Simulation summary

| formula | space group | case | experimental value | theory | cell volume per atom [Å³ per atom] |
|---|---|---|---|---|---|
| Sn₂Ge₅Si | Pm, monoclinic | uniaxial strain ε = +1.5% along [100] | - | PET-OMAD-S (machine-learned potential) | 25.3 |
| AlAg₂Li | P4/mmm, tetragonal | - | AlAg2Li (Fm-3m): volume 15.74 Å³/atom (diffraction) | DFT (r2SCAN) | 15.6 |
| Sb₆TeSe₅ | P3m1, trigonal | - | - | optB88-vdW | 30.2 |
| Au2In2SnSb | P-4m2 | - | - | MACE-MPA-0 (machine-learned potential) | 25.8 |
| cubic Laves phase Al₂La | Fd3̄m, cubic | under an applied pressure of 3 GPa | - | DFT (r2SCAN) | 21.5 |
| CuAsBr₂I₂ | P2/m, monoclinic | under an applied pressure of 1.5 GPa | - | MACE-MPA-0+D3(BJ) (machine-learned potential) | 27.2 |
| Cu₂CaSrO₄ | P4/mmm, tetragonal | (110) in-plane biaxial strain of -2% | - | DFT (PBEsol) | 11.9 |
| MoW₃O₁₂ | Pmm2, orthorhombic | (001) in-plane biaxial strain of +0.75% | - | DFT (PBE) | 14.5 |
| Ag₃Li | I4/mmm, tetragonal | (001) in-plane biaxial strain of +1% | - | SevenNet-0 (machine-learned potential) | 17.4 |
| antifluorite Na₂S | - | - | volume 23.39 Å³/atom (diffraction) | MACE-MPA-0+D3(BJ) (machine-learned potential) | 22.5 |
| S | P3₂21, trigonal | (0001) in-plane biaxial strain of +0.75% | unstrained S (Fddd): volume 25.78 Å³/atom (diffraction) | r²SCAN+D3(BJ) | 24.2 |
| AlBNP | P6̄m2, hexagonal | under an applied pressure of 1 GPa | - | PET-MAD-S 1.6+D3(BJ) (machine-learned potential) | 14.9 |
| MoW | Cmmm, orthorhombic | - | - | DFT (PBEsol) | 15.5 |
| Ga₂In₄As₃Sb₃ | P3m1, trigonal | - | - | PET-MAD-S 1.6 (machine-learned potential) | 29.7 |
| face-centered cubic Rh | - | under an applied pressure of 15 GPa | Rh (Fm-3m) at ambient pressure: volume 13.75 Å³/atom (diffraction) | WC | 13.0 |
| ZnSrSi₃ | I4mm, tetragonal | - | - | PET-MAD-S 1.6 (machine-learned potential) | 19.0 |